Compound	Space group	observed	Functional	Remark	Volume [Å³ per atom]
rhombohedral CdZnO₂	R-3m, No. 166	-	DFT-PBEsol	-	11
monoclinic In₂Ga₃Sc₃N₈	Pm, No. 6	-	DFT-PBEsol	-	13
SiSb2O7	P63/m	-	DFT-PBE	-	15
monoclinic Ge₄SSe₃	Pm, No. 6	-	r2SCAN+rVV10	-	23
monoclinic Cr₃Fe₂	C2/m, No. 12	-	PET-OMat-S (machine-learned potential)	-	11
tetragonal Pb₂SeS	P4/mmm, No. 123	-	DFT-PBEsol	-	27
tetragonal In₂SbP	P-4m2, No. 115	-	DFT-PBE	-	31
PtGe2	Pnnm	volume = 17.39 Å³/atom (diffraction)	DFT-PBEsol	-	17
hcp Hf	P63/mmc	volume = 22.38 Å³/atom (diffraction)	DFT-PBEsol	-	22
ZrTiSi2	Pmn21	-	MACE-MPA-0 (machine-learned potential)	-	16
tetragonal Sc₂InN₃	I4/mmm, No. 139	-	MACE-MPA-0 (machine-learned potential)	-	12
monoclinic TiCrFe₂S₄	P2/m, No. 10	-	SevenNet-l3i5 (machine-learned potential)	doubtful: it relaxed to a cell whose proportions differ from the given one's by over 8%	13
sinoite (Si₂N₂O)	-	volume = 11.81 Å³/atom (diffraction)	DFT-PBEsol	-	12
Co4GeSi3	Amm2	-	DFT-PBEsol	-	11
orthorhombic SnGeF₄	C222₁, No. 20	-	r2SCAN+rVV10	-	16
cubic Ti₄FeCo₃	Im-3m, No. 229	-	DFT-PBE	-	13
RbLaCl4	R-3m	-	PET-OMAD-S (machine-learned potential)	-	31
tetragonal Sr₂SnBiP₂	P4mm, No. 99	-	PBE+D3(BJ)	-	29
orthorhombic K₂PdAs₂	Cmcm, No. 63	-	PET-MAD-S 1.6 (machine-learned potential)	-	28
trigonal In₃NPAs	P3m1, No. 156	-	DFT-PBEsol	-	23
TiSnAs2Te2	Imm2	-	DFT-PBE	-	24
orthorhombic MgSiN2	Pna21	-	PBE+D3	-	11
zircon-type ScPO₄	I4₁/amd, No. 141	volume = 10.43 Å³/atom (diffraction)	DFT-r2SCAN	-	10
tetragonal Ba₅SrPbSnO₂	P4/mmm, No. 123	-	SevenNet-0+D3(BJ) (machine-learned potential)	-	32
WIrO4	Cmmm	-	DFT-PBE	-	11
CsI	Fm-3m	CsI (Pm-3m): volume = 47.62 Å³/atom (diffraction)	DFT-PBEsol	-	56
cubic Cu₄SO	P-43m, No. 215	-	PBE+U	-	16
laurionite-type HPbOBr	-	-	DFT-r2SCAN	-	19
rock-salt PbSe	Fm-3m	volume = 28.45 Å³/atom (120 K, diffraction)	PET-OMat-S (machine-learned potential)	-	30
In2GaSn3	I-4m2	-	PET-OMAD-S (machine-learned potential)	-	25
In2TeSe	R3m	-	r2SCAN+D3(BJ)	-	33
trigonal CoNi₂	P-3m1, No. 164	-	DFT (LDA)	-	10